formula & symmetry & theory & remark & result & experiment \\
\hline
LaPO4 & P21/c & r2SCAN0 & - & computed E$_{gap}$ 8.73 eV & band gap 8.7 eV \\
HgCr2Se4 & Fd-3m & SCAN & - & longitudinal wave velocity v$_l$ 4.13 km/s; transverse sound velocity 2.09 km/s; Debye temperature 245 K & Debye temperature 540 K (spinel, high temperature range) \\
spinel Co$_3$O$_4$ & - & revTPSS & - & average volume per atom 9.3 Å^3/atom & volume 9.37 Å³/atom (diffraction) \\
SnZr$_2$C MAX phase & - & LDA & - & elastic stiffness coefficient c$_{33}$ 257 GPa; elastic stiffness coefficient c$_{44}$ 102 GPa; elastic stiffness coefficient c$_{66}$ 89.8 GPa & - \\
2H-WSe$_2$ & - & PBE+D3 & - & unit cell dimension a 3.279 Å; lattice parameter c 12.786 Å & a = 3.282, c = 12.96 Å (2H hexagonal, quoted from earlier work) \\
demicheleite-(I) (BiSI) & - & revPBE & it relaxed far from the starting structure & enthalpy of formation -0.40 eV per atom & formation enthalpy -121.7 kJ/mol (powder, 298 K, EMF of concentration cells) \\
Heusler Ni2MnSn & Fm-3m & PBEsol & - & average volume per atom 13.2 Å^3/atom & volume 13.85 Å³/atom (diffraction) \\
CsCl-type CsBr & Pm-3m & SCAN & - & TO(Γ) frequency 71.6 1/cm & zone-centre TO phonon 75 cm⁻¹ (CsCl type) \\
tetragonal Hg$_2$Pt & P4/mmm, #123 & LDA & - & enthalpy of formation -0.11 eV per atom & formation enthalpy -44.4 kJ/mol (quoted) \\
spinel WNa$_2$O$_4$ & - & r2SCAN+D3 & - & high-frequency dielectric constant 2.75 & - \\
alpha-IrV & - & PBE & - & average volume per atom 13.8 Å^3/atom & volume 13.67 Å³/atom (diffraction) \\
K2Mo3O10 & C2/c & revPBE & it relaxed far from the starting structure; of the electrons alone, at long wavelengths & refractive index (RI) 1.68; Δn 0.104 & - \\
cubic Sn$_3$Ce & Pm-3m, #221 & PBE & - & bulk modulus K 59 GPa & bulk modulus 55 GPa \\
B1 GdN & - & B3LYP & - & average volume per atom 15.8 Å^3/atom & volume 15.62 Å³/atom (diffraction) \\
monoclinic NiPS$_3$ & C2/m, #12 & HSEsol & in its own antiferromagnetic order & magnetic moment 0.00 Bohr magnetons per atom & - \\
orthorhombic HgTlCl$_3$ & Pnma, #62 & r2SCAN+D4 & - & computed E$_{gap}$ 3.00 eV & band gap 2.74 eV (single crystal, 292 K, optical absorption edge) \\